{"formula": "Ca2PI", "sg": "R-3m", "xc": "r²SCAN+rVV10", "volume [A^3/atom]": 29, "measured": "volume 29.75 Å³/atom (diffraction)"}
{"formula": "BaAu2GeSe4", "sg": "I222", "xc": "r²SCAN+rVV10", "volume [A^3/atom]": 28}
{"formula": "YCoSi2", "sg": "Cmcm", "xc": "DFT-r2SCAN", "volume [A^3/atom]": 16}
{"formula": "Ta2NbTe6", "sg": "C2/m", "xc": "r²SCAN+rVV10", "volume [A^3/atom]": 27}
{"formula": "LaRh2As2", "sg": "P4/nmm", "xc": "DFT-r2SCAN", "volume [A^3/atom]": 19}
{"formula": "CaWN3", "sg": "C2/m", "xc": "DFT-r2SCAN", "volume [A^3/atom]": 14}
{"formula": "ScCu2Al", "sg": "Fm-3m", "xc": "DFT-r2SCAN", "volume [A^3/atom]": 15}
{"formula": "BaCdPF", "sg": "P4/nmm", "xc": "r²SCAN+rVV10", "volume [A^3/atom]": 22}